DFT results

compound & symmetry & case & functional & remark & ionization potential (IP) [eV] & lab value \\
\hline
AgLi2Sb (331) surface & F-43m & terminated by half a plane of Li over Li and Sb, from the bulk band edges & r2SCAN & - & 3.29 & - \\
VSrBaF6 (10-10) surface & P-31c & terminated by Sr (out of SrVF2) over 2 F, VF2 (out of SrVF2) and 2 F, from the bulk band edges & r2SCAN+U & - & 2.20 & - \\
Pr3AsS5Cl2 (010) surface & Cc & terminated by half a plane of S over 2 Cl, As, 3 Pr, half a plane of S and 3 S, from the bulk band edges & HSE06 & 4f levels left out & 6.24 & - \\
TiVO3 & R-3 & (01-12) surface, ending in O over O and TiV, from the bulk band edges & r2SCAN+U & - & 3.84 & - \\
Fe2Na4O5 (001) surface & P21/c & terminated by 2 Na over 2 O, from the bulk band edges & r2SCAN+U & - & 3.98 & - \\
YWN3 & C2/c & (001) surface, ending in N over 2 N, from the bulk band edges & HSE06 & - & 6.61 & - \\
γ-TaON (010) surface & - & terminated by TaON over TaON, from the bulk band edges & HSE06 & - & 7.21 & - \\
apatite-type La3Ba2Si3O12F (10-11) surface & - & terminated by half a plane of O over half a plane of La, O, half a plane of O and Si, from the bulk band edges & r2SCAN & - & 5.67 & - \\
V2Co3O8 (110) surface & Cmc21 & terminated by O over half a plane of O and CoVO, from the bulk band edges & r2SCAN+U & - & 7.51 & - \\
AgGaSeS & Cc & (11-1) surface, ending in Ag over S, from the bulk band edges & HSE06 & - & 5.90 & - \\
Tl3PS4 (011) surface & Pnma & terminated by S over Tl, from the bulk band edges & HSE06 & - & 5.70 & - \\
ordered BeSn0.5Ge0.5P2 (101) surface & I-4 & terminated by Be over P, from the bulk band edges & r2SCAN & - & 5.26 & - \\
BiYO4 (111) surface & P2/c & terminated by half a plane of O over O, half a plane of O and O, from the bulk band edges & HSE06 & - & 8.00 & - \\
ordered CuGaSe1.5S0.5 (001) surface & C2 & terminated by Se over Ga, from the bulk band edges & r2SCAN & - & 5.16 & - \\
ZnGeF6 (0001) surface & R-3 & terminated by half a plane of Zn over 3 F, from the bulk band edges & HSE06 & - & 12.36 & - \\
ordered AgAlSe1.5S0.5 (001) surface & C2 & terminated by Se over Al, from the bulk band edges & HSE06 & - & 6.54 & - \\
Ni5O6 (131) surface & C2/m & terminated by O over Ni5O4, from the bulk band edges & r2SCAN & - & 5.04 & - \\
ZrIn2F6 (110) surface & C2/m & terminated by In over F, from the bulk band edges & HSE06 & - & 5.78 & - \\
TaGaPtO6 (110) surface & P42nm & terminated by 3 O over Pt2Ga2Ta2O6, from the bulk band edges & r2SCAN & - & 7.36 & - \\
tetragonal perovskite SnSrO3 (110) surface & - & terminated by O over Sn2O2, from the bulk band edges & r2SCAN & - & 6.18 & SnSrO3 (Pnma): ionisation energy = 7.923 eV (film, 11 nm, in situ UPS) \\
V2Te2O9 & Fdd2 & (010) surface, ending in O over O and V, from the bulk band edges & r2SCAN & - & 8.71 & - \\
C16H14FeN6S4 (10-1) surface & P-1 & terminated by S over S (out of CS), C (out of CS), H, C and H3N, from the bulk band edges & r2SCAN+rVV10 & - & 5.05 & - \\
Cu3Ba2LiO6 (001) surface & Fmmm & terminated by half a plane of Ba over 2 O, from the bulk band edges & HSE06 & - & 2.83 & - \\
BiAgF4 (100) surface & P4/mmm & terminated by half a plane of BiF2 over AgF2, from the bulk band edges & HSE06 & - & 6.42 & - \\